{"formula": "Fe5Pd4Pt", "sg": "P4/mmm", "xc": "EAM (force field)", "remark": "without LO-TO splitting", "highest Γ-point phonon frequency [cm-1]": 242}
{"formula": "Mg2ZnO3", "sg": "No. 12", "xc": "rigid-ion Morse (force field)", "volume per atom [Å³/atom]": 9.4}
{"formula": "LiMg6InO8", "sg": "No. 123", "xc": "mBJ", "electron effective mass m* [m_e]": 0.50}
{"formula": "AuHO2", "case": "two-dimensional structure, +1.5% uniaxial strain along the shortest lattice vector", "xc": "PBE", "remark": "doubtful", "EA [eV]": 5.08}
{"formula": "CoC2N2S2", "case": "two-dimensional structure, uniaxially strained in-plane by +3%, normal to a shortest lattice vector", "xc": "PBE", "a [angstrom]": 3.631, "unit-cell edge length b [angstrom]": 10.57, "average nearest-neighbor distance [angstrom]": 1.415, "vertical height h between the lowest and highest atoms [angstrom]": 2.865, "smallest first-neighbour distance of nitrogen [angstrom]": 1.179, "longest center-to-vertex distance in the N coordination polyhedron [angstrom]": 1.179}
{"formula": "ordered MnP0.5As0.5", "sg": "No. 31", "case": "(001) biaxial strain, ε = -1.5%", "xc": "PBE", "remark": "doubtful: the average over energy may be far from the value at the Fermi level itself, and can even change the other way", "density of states N(E) averaged over approximately E_F ± 0.2 eV [states/eV per atom]": 0.506}
{"formula": "NbWS4", "case": "sheet, +2% uniaxial strain in its plane, at right angles to a shortest lattice vector", "xc": "LDA", "calculated band gap [eV]": 0.00}
{"formula": "ordered Zr0.5Ti0.5S2", "sg": "No. 125", "xc": "PBEsol", "remark": "doubtful: the gap is so narrow that the bands may be inverted", "hole effective mass (harmonic mean over directions) [m_e]": 1.165}
{"formula": "Sr2HfSnO6", "sg": "No. 123", "case": "at a pressure of 4 GPa", "xc": "PBEsol", "volume change [%]": -2.252}
{"formula": "IrPdSi2", "sg": "Pmn21", "case": "+1.5% biaxial strain in the (001) plane", "xc": "PBE", "volume per atom [Å³/atom]": 15.0}
{"formula": "CuPt-ordered InGaP2", "sg": "R3m", "xc": "GFN1-xTB (tight binding)", "remark": "without LO-TO splitting", "highest Γ-point phonon frequency [cm-1]": 344, "experiment": "InGaP2 (alloy, F-43m): highest zone-centre phonon 372 cm⁻¹ (infrared transmission)"}
{"formula": "PbTi2SnO6", "sg": "P4/mmm", "xc": "HSE06", "calculated band gap [eV]": 2.23}
{"formula": "Ni2CuSn", "sg": "F-43m", "case": "at 1.5 GPa", "xc": "PBEsol", "a [angstrom]": 5.890, "ρ_calc [g/cm^3]": 9.740, "average nearest-neighbor distance [angstrom]": 2.550}
{"formula": "Mn2OSe", "sg": "No. 166", "xc": "PBE", "remark": "doubtful: it includes the strain energy of another functional's geometry", "ΔH_f [eV/atom]": -0.64}
{"formula": "HfZrNbN3", "sg": "I4mm", "xc": "SevenNet-l3i5 (machine-learned potential)", "modulus of rigidity (Hill average) [GPa]": 106.1, "isotropic Young's modulus in the Voigt–Reuss–Hill (VRH) scheme [GPa]": 281.4, "C11 [GPa]": 422.3, "C12 [GPa]": 255.2, "C13 [GPa]": 172.0, "C33 [GPa]": 400.7}
{"formula": "cubic strontium titanate", "sg": "No. 221", "case": "(111) biaxial strain, ε = +1%", "xc": "PBE", "volume per atom [Å³/atom]": 12.4, "experiment": "unstrained SrTiO3 (Pm-3m): volume 11.91 Å³/atom (diffraction)"}
{"formula": "TiMoN2", "sg": "P4/mmm", "xc": "SevenNet-l3i5 (machine-learned potential)", "ΔH_f [eV/atom]": -0.95}
{"formula": "ordered Cd1.5Mg0.5CuO3", "sg": "No. 157", "xc": "HSE06", "magnetization M [Bohr magnetons per atom]": 0.17}
{"formula": "HfSnSe4", "case": "two-dimensional structure, lattice fixed to that of HfSnS4", "xc": "PBEsol", "WF [eV]": 5.59}
{"formula": "ZrTaCN", "sg": "No. 123", "xc": "r2SCAN", "density of states N(E) averaged over approximately E_F ± 0.2 eV [states/eV per atom]": 0.320, "average Fermi velocity [10⁵ m/s]": 9.013}
{"formula": "BaPI", "sg": "No. 9", "case": "(100) biaxial strain, ε = -2.4%", "xc": "PBE", "calculated lowest direct bandgap [eV]": 0.213}
{"formula": "HfCoGe2Si2", "sg": "No. 160", "xc": "MACE-MPA-0 (machine-learned potential)", "lowest ω_opt(Γ) (< 0 if imaginary) [cm-1]": 90.38}
{"formula": "indium oxychloride (InOCl)", "case": "two-dimensional structure, ε_biax = +2.4% in plane", "xc": "optB88-vdW", "energy relative to the unstrained structure [meV atom⁻¹]": 10.05, "average in-plane stress (tensile positive) [N/m]": 2.615}
{"formula": "TiCrN2", "sg": "No. 74", "xc": "LDA", "remark": "doubtful: it includes the strain energy of another functional's geometry", "ΔH_f [eV/atom]": -1.40}